DFT results

formula  space group  system  functional  remark  result  experiment
monoclinic VNa₂F₆  C2/m  -  r2SCAN  doubtful  mean electron effective mass 7.57 electron masses  -
rhombohedral ordered Mg₀.₅Zn₀.₅O  R3̄m  -  PBE+D3  doubtful: it includes the strain energy of another functional's geometry  formation energy -2.08 eV per atom  -
monoclinic Al₂In₂P₃As  Pm  -  r2SCAN+rVV10  -  volume 23.4 Å³ per atom  -
trigonal HfSi₃C₄  P3m1  -  r2SCAN+rVV10  -  hole mass (harmonic mean over directions) 2.226 m_e  -
orthorhombic RuCS  Pmn2₁  -1.2% biaxial strain in the (100) plane  PBE  -  longest distance from S to its first shell of neighbours 1.756 Å; strain normal to the (100) plane 0.771 %  -
hexagonal CuSrP  P6₃/mmc  -  r2SCAN  doubtful: it includes the strain energy of another functional's geometry  formation energy -0.94 eV per atom  -
tetragonal ordered Sn₀.₁Si₀.₉  I4̄m2  +1% uniaxial strain along [001]  PBEsol  -  energy relative to the unstrained cell 0.720 meV/atom; uniaxial stress, positive in tension 1.098 GPa  -
wurtzite MgTe  P63mc  +2% uniaxial strain along [1-100]  r2SCAN+rVV10  -  theoretical smallest direct gap 3.074 eV  unstrained MgTe (β, wurtzite, P63mc): band gap = 3.49 eV (direct)
orthorhombic RuCrWB₂  Pnnm  -  PBE  -  formation energy -0.37 eV per atom  -
tetragonal SnTiPb₂O₆  I4mm  -  MACE-MPA-0 (machine-learned potential)  -  volume 14.9 Å³ per atom  -
trigonal Rh₃Mo₂  P3̄m1  at 20 GPa  PBEsol  -  density of states within about 0.2 eV of the Fermi level 1.215 states/eV per atom  -
calcite-type GaBO₃  -  -  r2SCAN  -  mean electron effective mass 0.56 electron masses  -
tetragonal ZrNbPb₂O₆  P4/mmm  +2% biaxial strain in the (001) plane  CHGNet 0.3.0 (machine-learned potential)  -  volume 14.8 Å³ per atom  -
trigonal Ga₆NP₃Sb₂  P3m1  on the lattice of Al6NP3Sb2  r2SCAN  -  mean distance to the nearest neighbour 2.325 Å; mean distance from the Ga site to its first shell of neighbours 2.416 Å  -
orthorhombic NbWO₄  Cmmm  at 4 GPa  optB88-vdW  -  density of states within about 0.2 eV of the Fermi level 0.514 states/eV per atom  -
tetragonal Zn₂MgCdSe₄  P4̄2m  +1.6% biaxial strain in the (110) plane  PBEsol  -  hole mass (harmonic mean over directions) 0.247 m_e  -
rocksalt NaBr  Fm3̄m  -  PBE0@PBE  -  theoretical band gap 6.11 eV  band gap = 7.5 eV (rock-salt, approximate)
monoclinic ordered Mg₀.₇₅Cd₀.₂₅O  Cm  at 4 GPa  LDA  -  theoretical smallest direct gap 1.447 eV  -
Fe5Co4Mn  P4/mmm  -  LDA  -  formation energy 0.05 eV per atom  -
L12 Pt₃Sc  -  -  LDA  -  Poisson's ratio (Hill average) 0.300; longitudinal speed of sound in a polycrystal 4.794 km/s; transverse speed of sound in a polycrystal 2.561 km/s; elastic Debye temperature 344.8 K  -
rhombohedral GeHfCSn  R3m  -  PBEsol  -  lattice constant a 3.688 Å; lattice constant c 20.86 Å; density 7.739 g/cm³; mean distance to the nearest neighbour 2.299 Å; shortest distance from Hf to its first shell of neighbours 2.197 Å; longest distance from Hf to its first shell of neighbours 2.197 Å  -
WSSe  -  2D sheet, +1% uniaxial strain along a shortest lattice vector  GLLB-SC  -  mean electron effective mass 0.30 electron masses  -
tetragonal ordered K₀.₅Na₀.₅H  P4/mmm  +3% shear strain between [110] and [001]  HSE06@PBE  -  theoretical smallest direct gap 3.728 eV  -
hexagonal Ni₄YB  P6/mmm  -  PBEsol  -  theoretical band gap 0.00 eV  band gap = 0 eV (a metal, no gap)